According to DFT-PBEsol, the lanthanum nickel copper carbide La2NiCuC (space group P4/mmm) (remark: without LO-TO splitting) has a highest Γ-point phonon frequency of 808 cm-1. According to DFT (LDA), ScGe2SbSe4S (space group Cm) has an effective mass of electrons of 0.23 m₀. According to r2SCAN+D3(BJ), the barium cadmium oxide BaCdO2 (space group P3121) has a ΔEf of -2.02 eV atom⁻¹. At the DFT (LDA) level, Pt4AsP6N (space group P1) (remark: doubtful: it includes the strain energy of another functional's geometry) shows a mixing enthalpy with respect to P21 Pt2P3N and P21 Pt2AsP3 of 45.23 meV/atom. According to HSE06+D3(BJ), TaS2 (space group R-3m) (-1.6% biaxial strain in the (0001) plane) (remark: without LO-TO splitting) has a highest Γ-point phonon frequency of 410 cm-1. Measurements on unstrained TaS2 (2H, P63/mmc) find a highest zone-centre phonon of 404 cm⁻¹ (single crystal, 300 K, Raman spectroscopy). At the DFT-HSE06 level, Ga5P2As2Sb (space group Imm2) (in the Al5P2As2Sb lattice) shows a calculated lowest direct band-gap energy E_dir of 1.256 eV. At the HISS+SOC level, the cadmium mercury zinc selenide CdHg2Zn2Se5 (space group R3m) (ε_biax = +2.4% in the (0001) plane) shows a calculated lowest direct band-gap energy E_dir of 1.022 eV, a strain energy per atom of 9.452 meV/atom and an average in-plane stress (tensile positive) of 2.377 GPa. At the DFT-HSE06 level, the Ba-Ir compound BaIr (space group R-3m) shows a mean atomic volume of 36.4 Å^3/atom. According to PET-OMat-S (machine-learned potential), the Er-Cu-Au compound Er2CuAu (space group Fm-3m) has a lowest Γ-point phonon frequency excluding acoustic modes (imaginary reported as negative) of 59.95 cm-1. At the DFT-HSE06 level, CdSnGeZnO4 (space group Pm) (remark: doubtful: the cell and its end members may not have kept one structure) shows a mixing enthalpy with respect to Pm CdSn2ZnO4 and Pm CdGe2ZnO4 of 37.87 meV/atom. According to SevenNet-0 (machine-learned potential), the magnesium cadmium zinc sulfide Mg2CdZnS4 (space group Cm) has a mean atomic volume of 23.1 Å^3/atom. At the PET-OMat-S (machine-learned potential) level, the nickel hafnium nitride NiHfN2 (space group I41/amd) (remark: not the ground state) shows a lowest Γ-point phonon frequency excluding acoustic modes (imaginary reported as negative) of 101.7 cm-1.